Simulation summary

Within r²SCAN, TaON (I41md, tetragonal) is found to have a volume of 13.1 Å³/atom. In the lab, TaON (P21/c) shows a volume of 10.76 Å³/atom (diffraction). Be-doped (10^18.85 cm⁻³) InAs alloyed with 47% GaAs and grown at 900 °C with an anion share of 0.6 was studied in VASP (PBEsol with hybrid band edges), where its log10 of the holes per cm³ equals 18.85, its log10 of the compensating charge per cm³ equals 16.5, its log10 of the solubility per cm³ equals 19.89 and its supersaturation equals -0.477 eV.